DFT results

PtGe in P3̄m1, trigonal by r²SCAN => volume 20.2 Å³/atom; vs lab value: PtGe (Pnma): volume 16.08 Å³/atom (diffraction)
Ag₂HfWO₆ in C2, monoclinic by PET-OMat-S (machine-learned potential) => volume 16.9 Å³/atom
TiReS₂Se₂ in P3m1, trigonal by rev-vdW-DF2 => volume 19.6 Å³/atom
Sb₂Se₃ in Pnma, orthorhombic, -1.5% biaxial strain in the (100) plane by PET-MAD-S 1.6+D3(BJ) (machine-learned potential) => volume 27.5 Å³/atom; vs lab value: unstrained Sb2Se3 (Pnma): volume 27.09 Å³/atom (diffraction)